Calculated properties

Crystal  Space group  Theory  Volume [Å³/atom]  expt.
VRu2Zn  Fm-3m  r²SCAN  13  -
AlAsO4  C2221  r²SCAN  15  AlAsO4 (P3121): volume = 13.63 Å³/atom (293 K, diffraction)
Ba6IrPd  C2/m  r2SCAN+rVV10  48  -
EuMg(CO3)2  R-3  r²SCAN  11  -
HfIn  C2/m  r²SCAN  22  -
La11Ni4In9  Cmmm  r²SCAN  27  -
Ca2MgIn5  I4/mmm  r²SCAN  25  -
Ba2Ga3Si  Fmmm  r²SCAN  28  -
La3CAs  Cmcm  r2SCAN+rVV10  25  -
CdMnPoO6  P-31c  r²SCAN  12  -
FrSF5  Pnma  r²SCAN  20  -
C4H8Br2CdN8  P21/c  r2SCAN+rVV10  12  -
CsPbBrF2  Cmcm  r²SCAN  28  -
Hf3Pt4Bi2Sb2  I-42m  r²SCAN  24  -
Ta5W4Rh  P4/mmm  r²SCAN  17  -
PrRh2Sn4  Pnma  r²SCAN  22  -
Cu3Zn(P2O7)2  P21/c  r2SCAN+U  11  -
Nd2NF3  C2/m  r²SCAN  16  -
MnPd15Au4  P4/mmm  r²SCAN  15  -
V2Pd3Pt4  C2/m  r²SCAN  15  -
ScZn2Ge2  Cmcm  r²SCAN  17  -
C4H12O6P2  P-1  r2SCAN+rVV10  9  volume = 9.49 Å³/atom (297 K, diffraction)
SrAu2In2  Pnma  r²SCAN  25  volume = 24.10 Å³/atom (273 K, diffraction)
Ca5MgAg4  P4/mmm  r²SCAN  26  -
C13H15NO5  P-1  r2SCAN+rVV10  9  -
TiTaAl2  P4/mmm  r²SCAN  16  -
PuTeBr  Cmcm  r2SCAN+rVV10  37  -
RhRuF6  P312  r²SCAN  12  -
AgCuIn10S16  P-4m2  r²SCAN  23  -
Fe(NH3)2C2O4  C2/c  r2SCAN+U+rVV10  10  volume = 10.59 Å³/atom (293 K, diffraction)
MgAuZn2  Cmcm  r²SCAN  17  -
CaIn2N2  R-3m  r²SCAN  16  -